DFT results

crystal, symmetry, system, method, remark, result, experimental value
ordered PbZr0.5Ti0.5O3, I4mm, (001) in-plane biaxial strain of -2.4%, DFT-PBE, -, "energy relative to the unstrained cell 6.474 meV/atom; mean in-plane stress, positive in tension -1.944 GPa", -
1T-HfS2, P-3m1, -1% uniaxial strain along [1-100], DFT (LDA), doubtful, electron effective mass 0.50 electron masses, -
ordered Hf0.5Zr0.5O2, P-4m2, -, WC, -, electron effective mass 0.86 electron masses, -
hafnium oxide Hf3O8, Cmmm, -, MACE-MPA-0 (machine-learned potential), -, formation energy -2.65 eV per atom, -
ordered Ge0.75Si0.25O2, P2/m, -, DFT-PBEsol, -, static dielectric constant 13.1, -
SnGeGaSb3S8, Pm, -, PBE+D3(BJ), -, mean distance from the S site to its first shell of neighbours 2.930 Å, -
CuGaAsBr, I212121, -, DFT-PBE, doubtful: the gap is so narrow that the bands may be crossed or inverted, calculated band gap 0.07 eV, -
ordered Hf0.5Ti0.5O2, I4_1md, (001) in-plane biaxial strain of +1.5%, DFT-PBEsol, -, electron effective mass 1.24 electron masses, -
titanium chloride TiCl3, -, "2D form, using the AlCl3 cell parameters", DFT (r2SCAN), -, magnetic moment 0.25 μB per atom, -
InGe2SbTe5, P3m1, -, DFT (r2SCAN), -, calculated smallest direct gap 0.699 eV, -
intermetallic W7Co, C2/m, -, DFT (r2SCAN), not the ground state, density 18.08 g/cm³; mean distance to the nearest neighbour 2.703 Å; lattice constant a 5.434 Å; lattice constant b 8.857 Å; lattice constant c 5.445 Å; β of the conventional cell 109.4 °, -
Ca3CSe, Pm-3m, -, DFT-PBEsol, -, bulk modulus 50 GPa, -
titanium cobalt nickel silicide TiCoNiSi6, P3m1, at a pressure of 7.5 GPa, PET-MAD-S 1.6 (machine-learned potential), -, volume 13.2 Å³ per atom, -
ordered Sn0.5Si0.5O2, P2_1/c, at a pressure of 5 GPa, PET-OMAD-S+D3(BJ) (machine-learned potential), -, volume 9.5 Å³ per atom, -
ordered In0.5GaAl0.5Se3, R3, -, DFT-PBEsol, -, lattice constant a 6.561 Å; lattice constant c 17.71 Å; density 5.697 g/cm³; mean distance to the nearest neighbour 2.540 Å; shortest distance from Se to its first shell of neighbours 2.518 Å; longest distance from Se to its first shell of neighbours 2.844 Å, -
lead strontium hafnium oxide PbSrHf2O6, Fm-3m, -, DFT (LDA), -, volume 13.5 Å³ per atom, -
intermetallic Ta2W, Fmmm, "ε_[100] = +0.75%, uniaxial", PET-OMAD-S (machine-learned potential), -, "energy relative to the unstrained cell 0.379 meV/atom; uniaxial stress, positive in tension 0.949 GPa", -
HfPtS4, P2/m, -1.2% biaxial strain in the (100) plane, rev-vdW-DF2, -, longest distance from Pt to its first shell of neighbours 2.447 Å; strain normal to the (100) plane 1.068 %, -
Ge2BiSb3Te8, Pm, (001) in-plane biaxial strain of +1.5%, rev-vdW-DF2, -, volume 32.0 Å³ per atom, -
Ge3Bi2Te6, R3m, +1.6% biaxial (0001) strain at constant perpendicular cell length, rev-vdW-DF2, -, "density of states within about 0.4 eV of the Fermi level 0.190 states/eV per atom; energy relative to the unstrained cell 4.050 meV/atom; mean in-plane stress, positive in tension 1.355 GPa", -
tin aluminum hafnium oxide SnAl2HfO6, P4/mmm, -, WC, -, hole mass (harmonic mean over directions) 0.381 m_e, -
ordered PbHf0.5Zr0.5O3, I4mm, (110) in-plane biaxial strain of +1%, r2SCAN+rVV10, -, calculated band gap 2.55 eV, -
TiIrO4, Pmmm, -1% uniaxial strain along [010], DFT-PBE, -, longest distance from O to its first shell of neighbours 2.015 Å; mean transverse strain 0.161 %, -
B11 TiAg, P4/nmm, -, rVV10, -, density of states within about 0.2 eV of the Fermi level 0.516 states/eV per atom; mean Fermi velocity 3.772 10⁵ m/s, -
HfSnSSe3, P3m1, -, PBE+D3(BJ), -, formation energy -0.93 eV per atom, -
TiWC, P3m1, -, PET-OMat-S (machine-learned potential), -, elastic constant C44 88.12 GPa; Poisson's ratio (Hill average) 0.290; longitudinal speed of sound in a polycrystal 5.880 km/s; transverse speed of sound in a polycrystal 3.195 km/s; elastic Debye temperature 455.3 K, -
sodium indium bromide NaInBr4, P3m1, -, hybrid DFT (HSE06), -, calculated band gap 0.48 eV, -
strontium silicide Sr5Si3, I4/mcm, (001) in-plane biaxial strain of +1.5%, DFT-PBEsol, -, volume 31.6 Å³ per atom, "unstrained Sr5Si3 (I4/mcm): volume 32.17 Å³/atom (298 K, diffraction)"
spinel CoFe2O4, Fd-3m, -, DFT (r2SCAN), -, formation energy -1.55 eV per atom, "formation enthalpy -1089 kJ/mol (298 K, Kubaschewski's thermochemical tables)"
ordered In0.25Ga0.75Te, P3m1, "ε_[1-100] = -2%, uniaxial", HSE06@PBE, -, calculated smallest direct gap 0.983 eV, -
SrH4O3, Pmc21, -, PET-OMat-S+D3(BJ) (machine-learned potential), -, volume 9.4 Å³ per atom, -
wurtzite GaP, P63mc, -0.75% biaxial strain in the (0001) plane, DFT (r2SCAN), -, "hole mass (harmonic mean over directions) 0.287 m_e; energy relative to the unstrained cell 1.539 meV/atom; mean in-plane stress, positive in tension -1.644 GPa", unstrained GaP (F-43m): hole mass 0.67 m_e (300 K)